First-principles data

| Formula | Symmetry | Functional | Result | measured |
|---|---|---|---|---|
| monoclinic Sc₂Te₃ | C2/m | HSE06 | calculated smallest direct band-gap energy E_g,dir 1.54 eV; bandgap calculated with spin–orbit coupling (SOC) 0.22 eV; calculated SOC-corrected minimum direct gap 1.22 eV | - |
| monoclinic C₇H₇N₅ | P2₁/c | r2SCAN+rVV10 shifted to the HSE06 gap | long-wavelength index of refraction 1.80; high-frequency relative permittivity 3.25; refractive index at 589 nm 1.86; optical birefringence (λ → ∞) 0.356; birefringence (λ = 589 nm) 0.415; Abbe value 16 | - |
| LaAuZnGa2 | I-4m2 | r²SCAN | lightness in the CIE L*a*b* color space 77; a* value -2; CIELAB b* 0.00; CIE 1976 a,b chroma 2 | - |
| monoclinic La₈YMg₂ | C2/m | r²SCAN | C11 52.3 GPa; C12 20.9 GPa; C13 7.8 GPa; C22 47.5 GPa; C23 11.9 GPa; C33 59.4 GPa | - |
| RuRh6Ga | P4/mmm | r²SCAN | mean atomic volume 13.7 Å³ per atom | - |
| cubic RhGaSb | F-43m | r²SCAN | modulus of rigidity 25.3 GPa; Young's modulus 71.0 GPa; negative ratio of transverse to axial strain 0.40; mass density 8.50 g cm⁻³; bulk modulus B 124 GPa; A^U 0.02 | - |
| Na2CuSi4O10 | P-1 | r²SCAN | electron DOS mass m_de 13 m₀; effective density of states in the conduction band at room temperature 1.2e+21 cm^-3; energy distance to the next-lowest conduction band with the same spin orientation 1.83 eV; hole effective mass m_p* 34 m₀; m*_DOS,h 17 m₀; effective DOS N_v (T = 300 K) 1.8e+21 cm^-3 | - |
| orthorhombic Pd₅Cd | Cmmm | r²SCAN | avg. Bader charge (Pd) -0.11 e; avg. Bader charge (Cd) 0.56 e | - |
| orthorhombic PdAgGa₄ | Fddd | r²SCAN | (ρλ)_max (worst transport axis) 12.7 ×10⁻¹⁶ Ω m² | - |
| monoclinic Y₂MgIrO₆ | P2₁/c | HSE06 | calculated E_gap 1.54 eV | - |
| orthorhombic V₂O₅ | Pnma | HSE06 | calculated smallest direct band-gap energy E_g,dir 4.27 eV; bandgap calculated with spin–orbit coupling (SOC) 4.06 eV | V2O5 (Pmmn): smallest direct gap = 2.3 eV (powder, diffuse reflectance), band gap = 2.23 eV |
| orthorhombic MgRh₃B | Amm2 | r²SCAN | average Bader volume of Mg 5.5 Å3; average Bader volume of Rh 18.0 Å3; average Bader volume of B 6.6 Å3 | - |